Computed values

- layered LiCoO₂, on the r2SCAN+U structure: QSGW with the vertex calculated least direct gap 3.50 eV
- rock-salt SrO [Fm-3m], on the r2SCAN structure: HSE06 with spin-orbit coupling calculated least direct gap 4.85 eV [measured: smallest direct gap = 5.79 eV (NaCl type, single crystal, 2 K, direct gap at X point)]
- Li2B4O7 [I41cd]: HSE06+D3 calculated least direct gap 8.02 eV [measured: optical gap = 7.3 eV (absorption edge)]
- CsLu₇S₁₁ [Cmce]: vdW-DF2 calculated least direct gap 2.15 eV
- monoclinic CrCl₃: rev-vdW-DF2 calculated least direct gap 1.65 eV [measured: optical gap = 3.1 eV (monoclinic layered, optical transmission)]
- orthorhombic LaScO₃ [Pnma]: r2SCAN0 calculated least direct gap 7.03 eV [measured: band gap = 6.0 eV (onset of optical conductivity)]
- CsInTe2 [C2/c], on the r2SCAN+rVV10 structure: G0W0@r2SCAN calculated least direct gap 2.83 eV
- Ag₂GeS₃ [Cmc2₁], on the r2SCAN structure: DD-RSH-CAM with spin-orbit coupling calculated least direct gap 2.21 eV [measured: smallest direct gap = 2.13 eV (powder, UV-vis diffuse reflectance)]
- Sr₂ZnSn₂OS₆ [P-42₁m], on the r2SCAN structure: an optimally tuned hybrid with spin-orbit coupling calculated least direct gap 3.94 eV [measured: band gap = 3.52 eV (tetragonal)]
- X2 phase Y₂SiO₅: HSEsol calculated least direct gap 6.46 eV [measured: optical gap = 6.69 eV (8 K)]
- Li₄GeS₄ [Pnma], on the r2SCAN structure: PBE0 calculated least direct gap 4.43 eV [measured: band gap = 4.13 eV (orthorhombic)]
- scheelite-type PbMoO₄, on the r2SCAN structure: PBE0 calculated least direct gap 4.60 eV
- monoclinic ZrO₂ [P2₁/c]: HSE06+D3 calculated least direct gap 5.38 eV [measured: smallest direct gap = 5.3 eV (monoclinic, electron energy loss spectroscopy)]
- Ag₅IO₆ [R-3c]: revPBE calculated least direct gap 0.15 eV [measured: band gap = 1.4 eV (optical)]
- karrooite (MgTi₂O₅) [Cmcm]: r2SCANh calculated least direct gap 4.24 eV [measured: band gap = 3.4 eV (pseudobrookite)]
- chalcopyrite AgInS2 [I-42d]: HSE06 calculated least direct gap 1.52 eV [measured: band gap = 1.87 eV (chalcopyrite, 300 K)]